{"compound": "orthorhombic intermetallic La2Al3Pb", "space_group": "Pmm2", "method": "r2SCAN meta-GGA", "volume [Å^3/atom]": 26.7}
{"compound": "Rb2CaH4", "space_group": "I4/mmm", "method": "WC", "remark": "without LO-TO splitting", "maximum zone-center phonon frequency (no LO-TO splitting) [cm^-1]": 1166}
{"compound": "tetragonal magnesium chromite", "space_group": "I4_1/amd", "method": "rigid-ion Morse (force field)", "remark": "doubtful", "isotropic shear modulus μ (Hill approximation) [GPa]": 72.00, "Young's modulus (Voigt–Reuss–Hill average) [GPa]": 190.9, "Poisson's ratio (Voigt–Reuss–Hill average)": 0.326, "speed of sound (longitudinal, polycrystalline) [km s⁻¹]": 8.027, "transverse acoustic velocity vT in polycrystalline form [km s⁻¹]": 4.081, "Debye temperature (elastic) [K]": 620.8}
{"compound": "tetragonal intermetallic IrCo2Ni", "space_group": "P4/mmm", "system": "at 12 gigapascals", "method": "WC", "magnetization M [Bohr magnetons per atom]": 0.90}
{"compound": "orthorhombic silver(I) nitrite", "space_group": "Imm2", "system": "+2.4% [100] uniaxial strain", "method": "PET-MAD-S 1.6+D3(BJ) (machine-learned potential)", "volume [Å^3/atom]": 13.2, "observed": "unstrained AgNO2 (Imm2): volume 14.10 Å³/atom (diffraction)"}
{"compound": "cubic intermetallic NiPd", "space_group": "Pm-3m", "method": "SevenNet-l3i5 (machine-learned potential)", "volume [Å^3/atom]": 13.4}
{"compound": "monoclinic PbZn3Se2Te2", "space_group": "Cm", "method": "DFT (PBEsol)", "formation enthalpy [eV/atom]": -0.39}
{"compound": "orthorhombic Rb2Cu2Ti2PN3", "space_group": "Fmm2", "method": "SevenNet-0+D3(BJ) (machine-learned potential)", "formation enthalpy [eV/atom]": -0.49}
{"compound": "orthorhombic Ni2GeSi", "space_group": "Pmc2_1", "system": "-0.5% (010) biaxial strain", "method": "PET-MAD-S 1.6 (machine-learned potential)", "ΔE vs. the undeformed cell [meV per atom]": 0.453, "mean in-plane stress σ∥ (positive = tensile) [GPa]": -1.150}
{"compound": "tetragonal lead scandium tantalum oxide", "space_group": "P4/mmm", "system": "at 2 gigapascals", "method": "r2SCAN meta-GGA", "lattice parameter a [Å]": 4.042, "unit cell dimension c [Å]": 8.162, "mass density [g/cm^3]": 9.167, "average nearest-neighbor distance ⟨dNN⟩ [Å]": 2.138, "minimum distance from Pb to its nearest neighbors [Å]": 2.703, "d_max from Pb to its first coordination shell [Å]": 3.051}
{"compound": "BaZrTi2O7", "space_group": "Imma", "method": "SevenNet-0 (machine-learned potential)", "isotropic shear modulus μ (Hill approximation) [GPa]": 68.29, "Young's modulus (Voigt–Reuss–Hill average) [GPa]": 179.2, "Poisson's ratio (Voigt–Reuss–Hill average)": 0.312, "speed of sound (longitudinal, polycrystalline) [km s⁻¹]": 6.950, "transverse acoustic velocity vT in polycrystalline form [km s⁻¹]": 3.631, "Debye temperature (elastic) [K]": 518.2}
{"compound": "hexagonal indium scandium oxide (InScO3)", "space_group": "P6_3/mmc", "system": "at the lattice parameters of InAlO3", "method": "DFT (PBE)", "εs": 15.0}